Calculated properties

Task: estimate the r2SCAN+D3(BJ) result for 1T-Nb2CS2 (P-3m1).
Answer: volume 16 Å³/atom
Measurements on Nb2CS2 (P-3m1) find a volume of 15.82 Å³/atom (diffraction).

Task: estimate the r²SCAN result for D0a Cu3Ti.
Answer: density of states within about 0.2 eV of the Fermi level 0.617 states/eV per atom